compound, symmetry, case, method, result, experiment
YZn2Al, Amm2, -, r2SCAN+SOC, density of states within about 0.2 eV of the Fermi level 0.317 states/eV per atom, -
CdBi4Sb4Se, R3m, on the lattice of CdIn4Sb4Se, r2SCAN meta-GGA, density of states within about 0.2 eV of the Fermi level 0.508 states/eV per atom, -
YRuIn5, P4/mmm, -, HSE06 hybrid DFT, density of states within about 0.2 eV of the Fermi level 0.301 states/eV per atom; shear modulus (Hill average) 45.98 GPa; Young's modulus (Hill average) 115.8 GPa; elastic constant C11 151.0 GPa; elastic constant C12 36.27 GPa; elastic constant C13 54.21 GPa, -
CrZnAl2, I-4m2, in the WZnAl2 lattice, PBEsol+SOC, density of states within about 0.2 eV of the Fermi level 0.332 states/eV per atom; largest spin moment on one atom 0.000 μB, -
SrMg2Cu2, I4/mmm, -, r2SCAN meta-GGA, density of states within about 0.2 eV of the Fermi level 0.526 states/eV per atom, -
YPd6Al, P4/mmm, -, optB88-vdW, density of states within about 0.2 eV of the Fermi level 0.685 states/eV per atom, -
Sr2Cu2NiO2Se2, I4/mmm, -, r2SCAN meta-GGA, density of states within about 0.2 eV of the Fermi level 0.422 states/eV per atom; spin polarisation near the Fermi level -43.40 %; largest spin moment on one atom 0.958 μB, "ordered moment = 1.31 μB (for Ni, 5 K, powder neutron diffraction)"
MgPt2In, Cmcm, -, WC, density of states within about 0.2 eV of the Fermi level 0.261 states/eV per atom, -
Pd2Al, Cmc2_1, -, r2SCAN meta-GGA, density of states within about 0.2 eV of the Fermi level 0.296 states/eV per atom, -
InGa3AsSb3, Cm, at 3 GPa, HISS+SOC, density of states within about 0.2 eV of the Fermi level 0.324 states/eV per atom, -
Ta3Sb2, R-3m, on the lattice of Sc3Sb2, r2SCAN meta-GGA, density of states within about 0.2 eV of the Fermi level 0.668 states/eV per atom, -
LaPdMnGe2, I-4m2, "+2% biaxial strain in the (110) plane, other dimensions held", r2SCAN meta-GGA, "density of states within about 0.2 eV of the Fermi level 0.318 states/eV per atom; spin polarisation near the Fermi level 10.95 %; largest spin moment on one atom 4.057 μB; energy relative to the unstrained cell 10.44 meV/atom; mean in-plane stress, positive in tension 4.075 GPa", -
Ti2PtSi2, Immm, -, HSE06 hybrid DFT, density of states within about 0.2 eV of the Fermi level 0.505 states/eV per atom, -
ZrIrZnIn, F-43m, -, TM, density of states within about 0.2 eV of the Fermi level 0.192 states/eV per atom; mean Fermi velocity 2.611 10⁵ m/s, -
Sn2AsSe, R-3m, -, optB86b-vdW, density of states within about 0.2 eV of the Fermi level 0.576 states/eV per atom; mean Fermi velocity 6.622 10⁵ m/s, -
LaNiAs, I4_1md, -, OFR2, density of states within about 0.2 eV of the Fermi level 0.518 states/eV per atom, -